DFT results

| crystal | symmetry | case | functional | remark | result | experiment |
|---|---|---|---|---|---|---|
| SnC2O6 | C2 | - | DFT (PBEsol) | - | V/N 10 A^3/atom | - |
| Ti₆GaBSb | P6̄ | external pressure of 8 GPa | r2SCAN meta-GGA | - | V/N 15 A^3/atom | - |
| B2NP | Pmm2 | at 0.5 GPa | rev-vdW-DF2 | - | unit-cell edge length a 2.830 Å; lattice parameter b 6.895 Å; cell parameter along the c axis 5.049 Å; ρ_calc 2.245 g/cm^3; average distance from each atom to its closest neighbor 1.563 Å; minimum distance from B to its nearest neighbors 1.458 Å | - |
| NbW₃Si₈ | C2/m | - | MACE-MPA-0 (machine-learned potential) | - | modulus of rigidity (Hill average) 179.3 GPa; Young's modulus (Voigt–Reuss–Hill average) 441.7 GPa | - |
| InPS₄ | I4̄ | -1% (001) biaxial strain | DFT (PBE) | - | static relative permittivity 9 | - |
| B6O | R-3m | -3% uniaxial strain along [0001] | SCAN | - | V/N 7 A^3/atom | unstrained B6O (R-3m): volume = 7.34 Å³/atom (diffraction) |
| BaCu2S2 | I4/mmm | +2% uniaxial strain along [100] | PET-MAD-S 1.6 (machine-learned potential) | - | E_strain 2.959 meV/atom; longitudinal stress in uniaxial tension (+) or compression (−) 2.377 GPa | - |
| As2SeTe2 | R3m | - | PBE+D3 | doubtful: it includes the strain energy of another functional's geometry | relative energy vs. the C2/m polymorph -36.94 meV/atom | - |
| ZrS₂ (zirconium disulfide) | - | 2D sheet, -1.5% uniaxial strain along the shortest lattice vector | WC | - | calculated band gap 0.8 eV | - |
| Li₂NiMn₃O₈ | R3̄m | - | DFT (PBE) | not the ground state | calculated band gap 0.0 eV | - |
| SnSi₄C₅ | I4̄m2 | +1.5% biaxial strain in (001), no Poisson relaxation | DFT (PBE) | - | E_strain 7.070 meV/atom; average in-plane stress (σxx + σyy)/2 (tensile > 0) 6.447 GPa | - |
| Cu₂InGaS₄ | I4̄ | - | DFT (PBEsol) | - | ρ_calc 4.640 g/cm^3; average distance from each atom to its closest neighbor 2.309 Å; unit-cell edge length a 5.394 Å; cell parameter along the c axis 10.82 Å; mean distance d_avg of the 4 nearest atoms from the S site 2.341 Å | - |
| ZrSi₂O₆ | C222 | - | RPBE | - | V/N 18 A^3/atom | - |
| TaNbC₂ | P6̄ | external pressure of 8 GPa | optB88-vdW | - | DOS within ~0.4 eV of EF 0.559 states/eV per atom | - |
| In2GaAlO6 | Cm | +1.6% uniaxial strain along [010] | PET-OMAD-S+D3(BJ) (machine-learned potential) | - | E_strain 1.681 meV/atom; longitudinal stress in uniaxial tension (+) or compression (−) 2.906 GPa | - |
| PbSn | F222 | - | DFT (PBEsol) | - | V/N 29 A^3/atom | - |